Calculated properties

Q: What does GGA-PBEsol give for Bi1 F6 Ga1 (R-3)?
A: The theoretical smallest direct gap is 4.985 eV.

Q: What does PET-OMAD-S (machine-learned potential) give for silver(II) sulfate (AgSO<sub>4</sub>) (P-1) (-3% biaxial strain in the (010) plane) (remark: without LO-TO splitting)?
A: The highest optical phonon frequency at Γ is 1067 1/cm.
Measurements on unstrained AgSO4 (beta, monoclinic CuSO4-related, P21/c) find a highest zone-centre phonon of 1184 cm⁻¹ (powder, Raman spectroscopy).

Task: estimate the LAK result for Ag3 Zn1 (Pmmm).
Answer: density of states within about 0.2 eV of the Fermi energy 0.261 states/eV per atom and mean Fermi speed 11.42 10⁵ m/s

Q: What does GGA-PBEsol give for Hf1 Sc1 Zr2 (P4/mmm)?
A: The mean atomic volume is 22 Å3/atom.

Task: estimate the GGA-PBEsol result for MgSc3O (Pmmm).
Answer: lowest zone-center optical phonon frequency (negative if imaginary) 158.6 1/cm, e-ph coupling constant 0.215 and mean free path of electrons at 300 K 7.452 nm

Q: What does AM05 give for Cu1 Pt1 Rh2 (I4/mmm)?
A: The E<sub>f</sub> is 0.0 eV atom⁻¹.

Task: estimate the HSE result for LiRuF6 (P312).
Answer: theoretical bandgap energy 3.5 eV

Q: What does SevenNet-0 (machine-learned potential) give for Ba3 Be1 N2 O1 (P4/mmm) (remark: without LO-TO splitting)?
A: The highest optical phonon frequency at Γ is 1272 1/cm.

Task: estimate the HISS result for Pd1 Ta1 (P4/nmm) (+1.6% uniaxial strain along [100], other dimensions held).
Answer: density of states within about 0.2 eV of the Fermi energy 0.335 states/eV per atom, mean Fermi speed 6.402 10⁵ m/s, energy relative to the unstrained structure 4.097 meV atom⁻¹ and uniaxial tensile stress (negative in compression) 5.004 GPa

Q: What does r²SCAN give for Mg1 Mn2 Se2 Te1 (Imm2) (remark: not the ground state)?
A: The m<sub>h</sub>* (harmonic average over directions) is 0.346 m_e and the largest on-site spin moment is 4.522 μB.

Q: What does BLYP give for As1 Bi1 O6 Sr1 (P312) (+2.4% biaxial strain in the (0001) plane, other dimensions held)?
A: The energy relative to the unstrained structure is 13.22 meV atom⁻¹ and the mean in-plane stress σ<sub>∥</sub> (positive = tensile) is 5.698 GPa.

Task: estimate the r²SCAN result for Cd1 Mg2 Se4 Zn1 (Pmm2).
Answer: max. Γ phonon freq. (computed cell) 293.8 1/cm

Task: estimate the GGA-PBEsol result for O4 W2 Zn1 (Fd-3m) (-2.25% biaxial strain in the (111) plane, other dimensions held).
Answer: theoretical bandgap energy 0.0 eV

Q: What does optB88-vdW give for Cd3 Mg1 S2 Se1 Te1 (Pm) (remark: doubtful: it includes the strain energy of another functional's geometry)?
A: The E<sub>f</sub> is -0.8 eV atom⁻¹.

Task: estimate the r²SCAN result for Zn1 Zr1 (Pnma).
Answer: mean atomic volume 19 Å3/atom
As measured, Zn1 Zr1 (Pm-3m) has a volume of 18.56 Å³/atom (diffraction).

Task: estimate the r²SCAN result for Mg5 Nb1 O6 (C2/m) (remark: doubtful: a missing or small moment may come from starting with too little spin, or none).
Answer: theoretical density 4.387 g/cm^3, mean NN distance 2.076 Å, lattice parameter along the a axis 5.260 Å, cell length b 9.080 Å, unit-cell parameter c 5.233 Å and conventional unit cell angle β 109.9 deg

Q: What does HSE give for Cs1 Na2 P2 Rb3 (P3m1)?
A: The max. Γ phonon freq. (computed cell) is 173.5 1/cm.

Task: estimate the r²SCAN+SOC result for Ag1 Sr2 (Pnnm) (at 4 GPa).
Answer: density of states within about 0.2 eV of the Fermi energy 0.703 states/eV per atom

Task: estimate the HISS result for Cd4 S1 Se2 Te1 (R3m) (+1% biaxial strain in the (10-10) plane).
Answer: mean atomic volume 29 Å3/atom

Task: estimate the rVV10 result for As2 O1 S1 (P-1).
Answer: mean atomic volume 21 Å3/atom

Task: estimate the MACE-MPA-0 (machine-learned potential) result for Ag2 Cd1 Ge1 S4 (I-4) (+2.25% biaxial strain in the (001) plane).
Answer: lowest zone-center optical phonon frequency (negative if imaginary) 33.17 1/cm

Q: What does LDA give for Cl1 F2 K1 (R-3m)?
A: The electron effective mass is 1.25 m_e.

Q: What does vdW-DF-cx give for MgHgSn2P4 (I-4)?
A: The m<sub>h</sub>* (harmonic average over directions) is 0.167 m_e.

Q: What does WC give for ferroelectric LN (R3c) (+1% biaxial strain in the (11-20) plane)?
A: The theoretical smallest direct gap is 3.610 eV.
In experiments on unstrained LiNbO3 (R3c), the smallest direct gap is 4.12 eV (optical absorption).